Calculated properties

Co3Pd2Ge2Si3 (No. 65) by SevenNet-l3i5 (machine-learned potential) (remark: without LO-TO splitting) → maximum zone-center phonon frequency (no LO-TO splitting) 464 cm^-1
Pb2ZrSnO6 (No. 25), biaxially strained by +1% in the (001) plane by HSE06@PBE → theoretical Eg (direct) 3.422 eV
Bi4SeS5, two-dimensional crystal by PET-MAD-S 1.6+D3(BJ) (machine-learned potential) → ΔEf -0.39 eV per atom
B2AsP (No. 160) by SevenNet-l3i5 (machine-learned potential) → volume 12.9 Å^3/atom
Al3GaP4 (No. 215), biaxially strained by +1.6% in the (111) plane by HSE06@PBE → theoretical band-gap energy 2.19 eV
Sn2SeTe (R-3m), +6.75% shear strain between [1-100] and [0001] by DFT (LDA) → theoretical band-gap energy 0.00 eV
monoclinic Ni4B3, biaxially strained by -1.5% in the (100) plane by DFT-PBE → theoretical band-gap energy 0.00 eV
Ba2HfO4 (I4/mmm), -1% uniaxial strain along [001] by DFT-PBEsol → energy relative to the unstrained structure 1.010 meV/atom, stress along the uniaxial loading direction (positive for tension) -1.828 GPa
HfTa4C5 (No. 12), under uniaxial strain of -1.6% in the [010] direction by PET-MAD-S 1.6 (machine-learned potential) → volume 11.3 Å^3/atom
InP, biaxially strained by +2% in the (001) plane by DFT-PBE → theoretical Eg (direct) 0.198 eV; vs measured: unstrained InP (zincblende, F-43m): band gap 1.41 eV (0 K)
CsScMo2O8 (No. 164), under uniaxial strain of +0.5% in the [1-100] direction by CHGNet 0.3.0 (machine-learned potential) → energy relative to the unstrained structure 0.081 meV/atom, stress along the uniaxial loading direction (positive for tension) 0.228 GPa
LiBiBr4, two-dimensional crystal by DFT (LDA) → electron affinity (EA) 4.92 eV
TaRuN2 (No. 174) by DFT-PBE → density of states within about 0.4 eV of the Fermi energy 0.657 states/eV per atom
SiC (No. 187), under uniaxial strain of -1% in the [1-100] direction by r2SCAN+rVV10 → a 3.058 Å, lattice parameter c 6.830 Å, density ρ 2.391 g/cm³, avg. NN distance rNN 1.768 Å, minimum first-shell distance around C 1.768 Å, d_max from C to its first coordination shell 1.774 Å; vs measured: unstrained SiC (phase not stated): density 3.21 g/cm³ (platelets)
HfZrTaN3 (No. 156) by SCAN (remark: doubtful: it includes the strain energy of another functional's geometry) → ΔEf -1.64 eV per atom
CdHfBr6 (No. 146) by PBE+D3(BJ) → modulus of rigidity (Hill average) 6.98 GPa, isotropic Young's modulus in the Voigt–Reuss–Hill (VRH) scheme 17.67 GPa, single-crystal elastic constant C11 28.26 GPa, single-crystal elastic constant C12 11.52 GPa, single-crystal elastic constant C13 4.14 GPa
In2AlP2As (No. 8) by DFT-PBEsol → a 13.60 Å, unit cell dimension b 4.100 Å, lattice parameter c 5.800 Å, density ρ 4.459 g/cm³, avg. NN distance rNN 2.445 Å, β (conventional cell) 115.1 deg
δ-Ga2O3, at 10 GPa by GFN1-xTB (tight binding) → volume 10.1 Å^3/atom; vs measured: Ga2O3 (C2/m) at ambient pressure: volume 10.44 Å³/atom (273 K, diffraction)
FePtNi6 (No. 225), biaxially strained by -2% in the (111) plane by DFT-PBE → net magnetization 0.86 μB per atom
GeSi11 (No. 156) by DFT-PBEsol → volume 20.2 Å^3/atom
fluorite-type PtAl2 (No. 225) by DFT-PBE → ΘD (elastic) 287.8 K
Ta2NbN3 (No. 174) by PET-MAD-S 1.6 (machine-learned potential) (remark: without LO-TO splitting) → maximum zone-center phonon frequency (no LO-TO splitting) 689 cm^-1
GdWC2 (Pnma) by PBE+U → ΔEf -0.21 eV per atom
half-Heusler HfCoBi by DFT-PBEsol → modulus of rigidity (Hill average) 73.72 GPa, isotropic Young's modulus in the Voigt–Reuss–Hill (VRH) scheme 188.0 GPa, single-crystal elastic constant C11 266.9 GPa, single-crystal elastic constant C12 75.56 GPa, single-crystal elastic constant C44 61.85 GPa